First-principles data

When HfTiRuPtSb2 [Cc, monoclinic] is calculated with r2SCAN+rVV10, the computed smallest direct gap is 1.178 eV.
When GaAl$_{2}$N$_{3}$ [P3m1] (+2% biaxial strain in the (0001) plane) is calculated with r2SCAN meta-GGA, the volume is 11.1 Å³ per atom.
When AuIn4 [Ccce] is calculated with HSE06 hybrid DFT, the formation energy is -0.13 eV per atom.
We ran RPA@r2SCAN on MgGeO$_{3}$ [P2$_{1}$/m] and found that its formation energy is -2.39 eV per atom. Experiment gives MgGeO3 (phase not stated) a formation enthalpy of -1208.3 kJ/mol (298 K).
We ran DFT (PBEsol) on ordered W$_{1.5}$Mo$_{1.5}$AlC$_{2}$ [P3m1] and found that its elastic constant C33 is 388.4 GPa, its elastic constant C44 is 120.7 GPa, its Poisson's ratio (Hill average) is 0.305, its longitudinal speed of sound in a polycrystal is 6.020 km/s, its transverse speed of sound in a polycrystal is 3.187 km/s and its elastic Debye temperature is 460.3 K.
When Tl2SeSO5 [P1] is calculated with DFT (PBEsol) (remark: without LO-TO splitting), the highest zone-center phonon frequency is 1056 cm⁻¹.
When Fe$_{3}$PdO [Pm-3m] is calculated with DFT (PBEsol), the lowest optical phonon at the zone centre (negative if imaginary) is 122.1 cm⁻¹.
When HfNbMo$_{2}$C$_{4}$ [Pmm2] is calculated with PET-OMAD-S (machine-learned potential), the formation energy is -0.37 eV per atom.
When CaRuSn [P4/nmm] is calculated with DFT (PBEsol), the lowest optical phonon at the zone centre (negative if imaginary) is 90.52 cm⁻¹.
When LaFeCo$_{2}$ [C2/m] is calculated with HSE12, the computed band gap is 0.00 eV.
We ran PBEsol+D3(BJ) on Ge3Si2C [I-4m2] (-1% biaxial strain in the (001) plane) and found that its computed band gap is 0.00 eV.
We ran r2SCAN+D3(BJ) on PbCl$_{4}$ [I-42m] (at 6 GPa) and found that its volume is 23.7 Å³ per atom. Experimentally, PbCl4 (C2/c) at ambient pressure has a volume of 30.40 Å³/atom (150 K, diffraction).
When famatinite Cu$_{3}$SbS$_{4}$ [I-42m] (+0.8% biaxial strain in the (100) plane) is calculated with HSE06 hybrid DFT, the volume is 19.8 Å³ per atom. In the lab, unstrained Cu3SbS4 (I-42m) shows a volume of 19.49 Å³/atom (diffraction).
We ran DFT (PBEsol) on MgCd3SeTe3 [Amm2] and found that its bulk modulus is 42 GPa.
We ran EAM (force field) on Ta$_{2}$AlCo$_{5}$ [C222] (-1.2% uniaxial strain along [100]) (remark: without LO-TO splitting) and found that its highest zone-center phonon frequency is 342 cm⁻¹.
When ordered CuIn$_{0.5}$Ga$_{0.5}$S$_{2}$ [I-4] is calculated with HSE06 hybrid DFT, the computed band gap is 1.71 eV.
When BiSbSTeSe [Cm] (-1% biaxial strain in the (100) plane) is calculated with r2SCAN+D4, the volume is 29.5 Å³ per atom.
When MgSn$_{2}$Se$_{2}$Te [P3m1] is calculated with r2SCAN meta-GGA, the density of states within about 0.2 eV of the Fermi level is 0.014 states/eV per atom.
When GaSBr [C2/m] is calculated with DFT-LDA, the computed band gap is 2.11 eV.
When Ti3WC2As2 [P3m1] is calculated with r2SCAN meta-GGA (remark: doubtful), the resistivity from phonons at 300 K (in the basal plane) is 40.23 μΩ cm, the resistivity from phonons at 300 K (along c) is 39.51 μΩ cm, the electron-phonon coupling constant λ is 0.169 and the electrons' mean free path at 300 K is 10.93 nm.
When CaYSn$_{2}$ [P4/mmm] is calculated with HSE06 hybrid DFT, the volume is 27.3 Å³ per atom.
We ran r2SCAN+SOC on Y3ScGe4 [Cm] and found that its volume is 21.9 Å³ per atom.
We ran DFT-LDA on Ta$_{4}$AuSiC$_{2}$ [P-6m2] and found that its density of states within about 0.2 eV of the Fermi level is 0.458 states/eV per atom.
When ordered Sn$_{0.1}$Ge$_{0.9}$ [Imm2] is calculated with DFT (PBEsol), the density of states within about 0.4 eV of the Fermi level is 0.057 states/eV per atom, the shear modulus (Hill average) is 42.82 GPa, the Young's modulus (Hill average) is 104.9 GPa, the Poisson's ratio (Hill average) is 0.225, the Vickers hardness (empirical estimate) is 6.466 GPa and the longitudinal speed of sound in a polycrystal is 4.744 km/s.